DFT results

When P$_\text{O}$ in anti-CdI2-type Ti$_{2}$O (1 out of 9) is calculated with vdW-DF3-opt1, the density of states within about 0.4 eV of the Fermi level is 0.517 states/eV per atom.
We ran PBEsol on the (110) surface of NbRh [Pmma] (7.8 Å film) and found that its work function is 4.1 eV.
We ran LDA on monoclinic Y$_{4}$BiAs$_{2}$Se [P2/m] and found that its density of states within about 0.4 eV of the Fermi level is 0.276 states/eV per atom.
When Co substituting for Fe (site 1 of 3) in Fe6Pt3PdNi2 [P4/mmm] (16.7% Co) is calculated with rMS-RPBEl, the density of states within about 0.4 eV of the Fermi level is 0.698 states/eV per atom, the spin polarisation near the Fermi level is -50.61 %, the net spin moment of the cell is 19.14 μB and the largest spin moment on one atom is 3.019 μB.
We ran mBEEF on orthorhombic HfRuSi (hafnium ruthenium silicide) [Pnma] (remark: doubtful: it includes the strain energy of another functional's geometry) and found that its formation energy is -0.9 eV per atom.
We ran r2SCAN on the triclinic RbSb$_{2}$Se$_{4}$(001) surface [P$\bar{1}$] (slab thickness = 9.3 Å) and found that its ionization potential is 5.2 eV.
We ran r2SCAN on cubic Hf-Ru-Fe-Ga compound HfRuFeGa [F$\bar{4}$3m] and found that its density of states within about 0.4 eV of the Fermi level is 0.878 states/eV per atom, its spin polarisation near the Fermi level is -78.46 % and its largest spin moment on one atom is 1.363 μB.
When V$_\text{Si}^{0}$ in tetragonal Y$_{4}$SiSe$_{3}$ [I4/mmm] (32-atom cell, μ$_{i}$ = μ$_{i}$(pure element)) is calculated with PET-OMat-S (machine-learned potential), the formation energy is 2.6 eV.
We ran PET-OMat-S (machine-learned potential) on orthorhombic PbCdSn$_{2}$Te$_{3}$Se [Pmmm] and found that its formation energy is -0.4 eV per atom.
When Sb$_\text{Te}$ (3-fold site) in monoclinic Sn$_{2}$Ge$_{2}$Se$_{3}$Te [Pm] (1 out of 4) is calculated with HSE06, the calculated widest gap near the Fermi level is 0.760 eV and the calculated gap between filled and empty levels is 0.000 eV.
When Mo$_\text{Co}^{0}$ in hexagonal Ta-Mo-Rh-Co compound TaMoRh$_{3}$Co$_{3}$ [P$\bar{6}$m2] (supercell of 24 atoms) is calculated with PBEsol+DMFT, the largest lasting moment of a d shell in the paramagnet is 0.411 μB and the largest instantaneous moment of a d shell is 1.796 μB.
When a (10$\bar{1}$1) slab of rhombohedral Au$_{4}$In$_{2}$Sb (gold indium antimonide) [R$\bar{3}$m] (slab thickness = 15.6 Å) is calculated with N12, the calculated band gap is 0.0 eV.
When Fe$_\text{Cr}$ in β-Cr$_{2}$N [P$\bar{3}$1m] (doped with 16.7% iron) is calculated with LDA, the density of states within about 0.4 eV of the Fermi level is 1.153 states/eV per atom, the spin polarisation near the Fermi level is -4.24 %, the net spin moment of the cell is 1.101 μB and the largest spin moment on one atom is 1.001 μB.
We ran r2SCAN+D3(BJ) on Nb$_\text{i}^{0}$ in trigonal Hf$_{3}$NbS$_{8}$ (hafnium niobium sulfide) [P$\bar{3}$m1] (supercell of 36 atoms) (remark: doubtful: the cells may differ in a second way, such as a distortion that only some of them made, so their differences needn't come from the stated change) and found that its density of states within about 0.4 eV of the Fermi level is 0.161 states/eV per atom.
When Ti$_\text{In}$ (site 1 of 2) in InSb-IV [Cmcm] (1 out of 12) is calculated with HSE06, the substitution energy is 0.4 eV.
When Te$_\text{Se}$ in hexagonal Hf$_{4}$AlC$_{2}$Se [P$\bar{6}$m2] (1 out of 4) is calculated with AM05, the density of states within about 0.4 eV of the Fermi level is 0.251 states/eV per atom.
Experiment gives MoCo3 (P63/mmc) a formation enthalpy of -21.2 kJ/mol (298 K, solid-electrolyte emf data). When orthorhombic Mo-Co compound MoCo$_{3}$ [Pmmn] is calculated with PBEsol, the formation energy is -0.1 eV per atom.
We ran WC on O$_\text{i}^{0}$ in monoclinic Ti$_{3}$Mo$_{4}$RuN$_{8}$ (titanium molybdenum ruthenium nitride) [Cm] (supercell of 32 atoms) and found that its density of states within about 0.4 eV of the Fermi level is 0.348 states/eV per atom.
We ran MN15-L on a neutral H interstitial in PdAl6Ge2 [P31m] (27-atom cell) and found that its density of states within about 0.4 eV of the Fermi level is 0.272 states/eV per atom.
When the monoclinic Sr$_{2}$SiO$_{4}$(110) surface [P2$_{1}$/m] (slab thickness = 7.7 Å) is calculated with HISS, the ionization potential is 5.3 eV.
When a (001) slab of monoclinic ZrTaO$_{4}$ (zirconium tantalum oxide) [P2$_{1}$/c] (slab thickness = 7.9 Å) is calculated with r2SCAN, the density of states within about 0.2 eV of the Fermi level is 0.468 states/eV per atom.
When tetragonal Ba$_{4}$Mg$_{4}$PbGe$_{3}$ (barium magnesium lead germanide) [I4mm] is calculated with HSE06, the calculated band gap is 0.0 eV.
We ran r2SCAN on Br substituting for O (site 2 of 3) in Ruddlesden–Popper Sr3V2O7 [I4/mmm] (1 in 28) (remark: doubtful: the cells may be in different spin or electronic states, so their differences needn't come from the stated change) and found that its lattice constant a is 3.878 Å, its lattice constant c is 20.57 Å and its change in volume per atom is 5.104 %.
We ran PET-MAD-S 1.6 (machine-learned potential) on Pt$_\text{Si}$ in trigonal TaSi$_{2}$ (tantalum silicide) [P3$_{2}$12] (1 out of 18) and found that its substitution energy is 0.4 eV.